Within r2SCAN+D3, Mn3Ta2O8 (I41/a) (remark: D3 may have made this false) is found to have a spin moment of manganese of 4.20 μB. Mn3Al2Si3O12 (Ia-3d, No. 230) was studied in BLYP, where its spin moment of manganese equals 4.26 μB. Within PBE0, manganese selenophosphate (R-3, No. 148) is found to have a spin moment of manganese of 4.51 μB. Measurements on it find an ordered moment of 4.74 μB (for Mn, 4.2 K, neutron powder diffraction). Within PBE+D3, alpha-manganese monosulfide (remark: D3 may have made this false) is found to have a spin moment of manganese of 3.99 μB. Measurements on it find an ordered moment of 5 μB (α, for Mn, low temperature, neutron diffraction). CdI2-type manganese diiodide was studied in MS2, where its spin moment of manganese equals 4.50 μB. In experiments on it, the ordered moment is 4.6 μB (CdI2 type, for Mn, helimagnetic phase). half-Heusler MnNiSb was studied in HSEsol, where its spin moment of manganese equals 4.09 μB and its spin moment of nickel equals 0.10 μB. As measured, it has an ordered moment of 3.85 μB (for Mn, XMCD sum rules) and an ordered moment of 0.19 μB (for Ni, at 15 K, by polarised neutron scattering). Within SCAN, β-manganese monoboride is found to have a spin moment of manganese of 2.12 μB. Within r2SCAN0, manganese metagermanate (Pbca, No. 61) is found to have a spin moment of manganese of 4.25 μB. When MnGeO3 (Pbca) is measured, the ordered moment is 4.04 μB (orthopyroxene (enstatite type), for Mn, 4.2 K, second Mn sublattice, neutron diffraction). Within B3LYP, helvine (Be3Mn4Si3O12S) is found to have a spin moment of manganese of 4.10 μB. Heusler Mn2VAl (Fm-3m, No. 225) was studied in rVV10, where its spin moment of manganese equals 1.32 μB and its spin moment of vanadium equals 0.65 μB. Experiment gives it an ordered moment of 1.5 μB (L21, for Mn, 298 K, neutron powder diffraction) and an ordered moment of 0.9 μB (for V, by neutron diffraction). Within r2SCANh, MnNi (P4/mmm, No. 123) is found to have a spin moment of manganese of 3.93 μB and a spin moment of nickel of 1.13 μB. In the lab, MnNi (CuAu (L1_0) type, P4/mmm) shows an ordered moment of 4 μB (for Mn, 77 K, neutron diffraction). barium manganese tetrafluoride (Cmc21, No. 36) was studied in PBE0, where its spin moment of manganese equals 4.22 μB. Experimentally, it has an ordered moment of 4.8 μB (for Mn, neutron diffraction). Within vdW-DF2, higher manganese silicide Mn15Si26 is found to have a spin moment of manganese of 0.18 μB. Within vdW-DF2, caesium manganese bromide (P63/mmc, No. 194) is found to have a spin moment of manganese of 4.40 μB. Experimentally, CsMnBr3 (P63/mmc) has an ordered moment of 3.5 μB (CsNiCl3 type, for Mn, 4.5 K). Within HSE06, Mn2Mo3O8 (P63mc) is found to have a spin moment of manganese of 4.20 μB and a spin moment of molybdenum of 0.00 μB. As measured, it has an ordered moment of 4.2 μB (for Mn, 2 K, neutron powder diffraction). blythite (Mn5Si3O12) was studied in revPBE, where its spin moment of manganese equals 4.34 μB. Mn7SiO12 (I41/acd, No. 142) was studied in r2SCAN, where its spin moment of manganese equals 4.09 μB. Within LAK, manganese bismuth telluride (R-3m, No. 166) is found to have a spin moment of manganese of 4.53 μB. In experiments on Bi2MnTe4 (R-3m), the ordered moment is 4.04 μB (for Mn, 10 K, neutron powder diffraction). Within r2SCAN, α-manganese monoarsenide (P63/mmc, No. 194) is found to have a spin moment of manganese of 3.73 μB and a spin moment of arsenic of 0.17 μB. In the lab, it shows an ordered moment of 3.4 μB (NiAs type, for Mn) and an ordered moment of 0.23 μB (NiAs type, for As, antiparallel to Mn moment, ferromagnetic state, neutron diffraction). Within rev-vdW-DF2, dimanganese trioxide (Pbca, No. 61) is found to have a spin moment of manganese of 3.17 μB. Experimentally, it has an ordered moment of 3.1 μB (for Mn, 2 K, neutron powder diffraction). Within HSE06+D3, barium manganese trioxide (P63mc, No. 186) is found to have a spin moment of manganese of 2.52 μB. Experimentally, BaMnO3 (P63/mmc) has an ordered moment of 1.31 μB (for Mn, 1.7 K, neutron powder diffraction). Within rVV10, L21 Ru2MnGa is found to have a spin moment of manganese of 2.44 μB. CuAl2-type dimanganese boride was studied in PBE, where its spin moment of manganese equals 1.24 μB and its spin moment of boron equals 0.00 μB. Within HSE06+D3, La4Cu6MnS10 (P-1, No. 2) (remark: D3 may have made this false) is found to have a spin moment of manganese of 4.41 μB.